formula & space group & system & lab value & method & remark & result \\
\hline
Ni8GeSi7 & Pm & - & - & GGA-PBE & - & average distance between Ni and its 10 nearest neighbours 2.505 angstrom \\
NiAl2 (001) & Immm & 4.0 Å thick layer & - & GGA-PBE & - & mean nearest-neighbour (NN) spacing 2.616 angstrom; film thickness (nucleus to nucleus) 2.651 angstrom; shortest interatomic contact 2.616 angstrom \\
SnGePI & Pmn21 & - & - & HSE06@PBE & - & calculated smallest valence-to-conduction band gap at the same k-point 1.409 eV \\
TaWTe4 & P-6m2 & neutral v_Te (next to 3 Ta), 24-atom supercell & - & rev-vdW-DF2 & doubtful & density of states N(E) averaged over approximately E_F ± 0.4 eV 0.385 states/eV per atom \\
SnGeS2Te2 & - & sheet & - & GGA-PBEsol & - & a 3.629 angstrom; lattice constant b 6.153 angstrom; mean nearest-neighbour (NN) spacing 2.636 angstrom; height difference Δz between the highest and lowest atoms 3.798 angstrom; average distance between Te and its 3 nearest neighbours 3.053 angstrom \\
Ga2Al3P2As3 (010) & Cm & 5.9 Å thick layer & - & LDA & doubtful: it includes the strain energy of another functional's geometry & surface formation energy 1.01 J/m2 \\
ordered W0.5Mo0.5Si2 (010) & P21/m & 6.8 Å thick layer & - & r²SCAN & - & density of states N(E) averaged over approximately E_F ± 0.2 eV 0.589 states/eV per atom \\
ilmenite-type MgGeO3 (0001) & - & 9.2 Å thick layer & bulk MgGeO3 (Pbca): optical gap 5.68 eV (polycrystal, 295 K, diffuse reflectance) & HSEsol & - & calculated smallest valence-to-conduction band gap at the same k-point 5.599 eV \\